PBE0 predicts that ZnCs2Ge3Se8 (space group P2_12_12_1, orthorhombic) has a lattice parameter a of 7.660 angstrom, a cell parameter along the b axis of 13.687 angstrom and a c-axis length of 17.793 angstrom. In the lab, it shows a = 7.576, b = 12.619, c = 17.654 Å (293 K, diffraction, on the paper's own axes).
BLYP gives skutterudite cobalt triantimonide a lattice parameter a of 9.329 angstrom. In experiments on it, a = 9.032 Å (powder, 300 K, synchrotron X-ray diffraction).
DFT (PBE) predicts that CsCl-type thallous iodide has a lattice parameter a of 4.285 angstrom. Experiment gives it a = 4.21 Å (CsCl type).
rVV10 gives NiSO4·H2O (space group C2/c, monoclinic) a lattice parameter a of 6.830 angstrom, a cell parameter along the b axis of 7.680 angstrom, a c-axis length of 7.455 angstrom and an interaxial angle β of 117.17 °. In experiments on it, a = 6.829, b = 7.605, c = 7.463 Å (monoclinic kieserite type (alpha), single crystal, 293 K, C2/c setting, single-crystal XRD, on the paper's own axes).
PBE0 predicts that chalcopyrite cadmium tin diphosphide (space group I-42d, tetragonal) has a lattice parameter a of 5.927 angstrom and a c-axis length of 11.573 angstrom. Measurements on it find a = 5.902, c = 11.514 Å (chalcopyrite).
r²SCAN+D3 predicts that Bi2Mo3O12 (space group P21/c) (remark: D3 may have made this false) has a lattice parameter a of 7.684 angstrom, a cell parameter along the b axis of 11.409 angstrom, a c-axis length of 11.869 angstrom and an interaxial angle β of 114.92 °.
SCAN gives B2 AlSc a lattice parameter a of 3.361 angstrom. When AlSc (Pm-3m) is measured, a = 3.45 Å (CsCl type, 298 K).
B3LYP gives CsCl-type RhGd a lattice parameter a of 3.501 angstrom. Experimentally, RhGd (Pm-3m) has a = 3.442 Å (CsCl type).
DFT-LDA gives diaspore (aluminum oxide hydroxide) (space group Pnma, orthorhombic) a lattice parameter a of 9.322 angstrom, a cell parameter along the b axis of 2.819 angstrom and a c-axis length of 4.309 angstrom. In experiments on it, a = 9.421, b = 2.845, c = 4.401 Å (diffraction, on the paper's own axes).
rVV10 predicts that hetaerolite (zinc manganese oxide) has a lattice parameter a of 5.761 angstrom and a c-axis length of 9.403 angstrom. In experiments on it, a = 5.72, c = 9.225 Å (tetragonal distorted spinel).
HSE06 hybrid DFT gives chalcopyrite CuGaTe2 (space group I-42d) a lattice parameter a of 6.064 angstrom and a c-axis length of 12.032 angstrom. When it is measured, a = 6.013, c = 11.92 Å (chalcopyrite).
PBE+D3 predicts that ScGdS3 (space group Pnma, orthorhombic) has a lattice parameter a of 7.023 angstrom, a cell parameter along the b axis of 9.388 angstrom and a c-axis length of 6.313 angstrom. Experimentally, it has a = 7.036, b = 9.457, c = 6.383 Å (diffraction, on the paper's own axes).
DFT (PBE) gives fluorite-type titanium(II) hydride a lattice parameter a of 4.421 angstrom. When TiH2 (Fm-3m) is measured, a = 4.454 Å (high-temperature form, above 37 C).
revPBE predicts that trigonal caesium bismuth bromide has a lattice parameter a of 8.521 angstrom and a c-axis length of 10.473 angstrom. In the lab, it shows a = 7.972, c = 9.867 Å (X-ray diffraction).
optB88-vdW predicts that CuDyGe (space group P6_3mc, hexagonal) has a lattice parameter a of 4.252 angstrom and a c-axis length of 7.236 angstrom. Experiment gives CuDyGe (P63mc) a = 4.231, c = 7.179 Å (polycrystal, 300 K, powder XRD).
revPBE predicts that Co2SiO4 (space group Pnma) has a lattice parameter a of 10.484 angstrom, a cell parameter along the b axis of 6.028 angstrom and a c-axis length of 4.865 angstrom. As measured, it has a = 10.287, b = 5.989, c = 4.778 Å (55 K, diffraction, on the paper's own axes).
DFT (PBEsol) predicts that Th7Rh3 (space group P63mc) has a lattice parameter a of 9.875 angstrom and a c-axis length of 6.189 angstrom. Experimentally, it has a = 10.031, c = 6.287 Å (D102).
PBE+D3 predicts that alpha-SnS (space group Pnma) has a lattice parameter a of 11.148 angstrom, a cell parameter along the b axis of 3.999 angstrom and a c-axis length of 4.264 angstrom. As measured, it has a = 4.329 Å (orthorhombic, a, setting, XRD, on the paper's own axes).
revPBE+D3 predicts that Ga3SmK3B12S12I (space group P6_322, hexagonal) has a lattice parameter a of 12.712 angstrom and a c-axis length of 9.262 angstrom. As measured, Ga3SmK3B12S12I (P6322) has a = 12.921, c = 9.318 Å (293 K, diffraction).
DFT (PBE) predicts that CaWO4 (calcium wolframate) (space group I4_1/a, tetragonal) has a lattice parameter a of 5.303 angstrom and a c-axis length of 11.515 angstrom. Measurements on it find a = 5.242, c = 11.372 Å (scheelite, 298 K, X-ray diffraction).
r²SCAN-L predicts that MoF5 (space group C2/m) has a lattice parameter a of 9.572 angstrom, a cell parameter along the b axis of 14.315 angstrom, a c-axis length of 5.126 angstrom and an interaxial angle β of 96.84 °. Experimentally, it has a = 9.472, b = 14.12, c = 5.086 Å (single crystal, 100 K, single-crystal XRD, on the paper's own axes).
r²SCAN0 gives Ga4Pb4GeS12 (space group P-42_1c, tetragonal) a lattice parameter a of 12.756 angstrom and a c-axis length of 6.218 angstrom. When it is measured, a = 12.673, c = 6.128 Å (tetragonal).
SCAN predicts that Sr2V3O18Se5 (space group Pnma, orthorhombic) has a lattice parameter a of 16.695 angstrom, a cell parameter along the b axis of 10.635 angstrom and a c-axis length of 9.047 angstrom. When it is measured, a = 16.921, b = 10.644, c = 9.059 Å (293 K, diffraction, on the paper's own axes).
r2SCAN meta-GGA gives CdEr2S4 spinel a lattice parameter a of 11.155 angstrom. When it is measured, a = 11.19 Å (spinel).
r2SCAN meta-GGA gives CaSnO3 (calcium metastannate) (space group Pnma, orthorhombic) a lattice parameter a of 5.684 angstrom, a cell parameter along the b axis of 7.894 angstrom and a c-axis length of 5.513 angstrom. Experiment gives CaSnO3 (Pnma) a = 5.681, b = 7.906, c = 5.532 Å (diffraction, on the paper's own axes).
rev-vdW-DF2 gives URu2Si2 (space group I4/mmm) a lattice parameter a of 4.136 angstrom and a c-axis length of 9.516 angstrom. In experiments on it, a = 4.12, c = 9.5 Å (tetragonal).
SCAN gives GaDy4SbS9 (space group Aea2, orthorhombic) a lattice parameter a of 13.452 angstrom, a cell parameter along the b axis of 13.788 angstrom and a c-axis length of 14.049 angstrom. Experiment gives it a = 13.476, b = 13.81, c = 14.011 Å (293 K, diffraction, on the paper's own axes).
DFT (PBE) predicts that K3B6O10Br (space group R3m, rhombohedral) has a lattice parameter a of 10.203 angstrom and a c-axis length of 9.070 angstrom. In the lab, it shows a = 10.115, c = 8.859 Å (single crystal).
vdW-DF3-opt2 gives chalcopyrite CdGeAs2 (space group I-42d) a lattice parameter a of 6.002 angstrom and a c-axis length of 11.370 angstrom. Experiment gives it a = 5.949 Å.
vdW-DF2 gives B4C (tetraboron carbide) (space group Cm, monoclinic) a lattice parameter a of 8.813 angstrom, a cell parameter along the b axis of 5.645 angstrom, a c-axis length of 5.098 angstrom and an interaxial angle β of 118.94 °.
OFR2 gives TlAsSe2 (space group P21/c) a lattice parameter a of 6.234 angstrom, a cell parameter along the b axis of 23.624 angstrom, a c-axis length of 12.401 angstrom and an interaxial angle β of 108.62 °.
HSE06+D3 predicts that orthorhombic SiP (space group Cmc21) has a lattice parameter a of 3.479 angstrom, a cell parameter along the b axis of 20.302 angstrom and a c-axis length of 13.112 angstrom. In experiments on it, a = 3.526, b = 20.563, c = 13.666 Å (single crystal, 293 K, single-crystal X-ray diffraction, on the paper's own axes).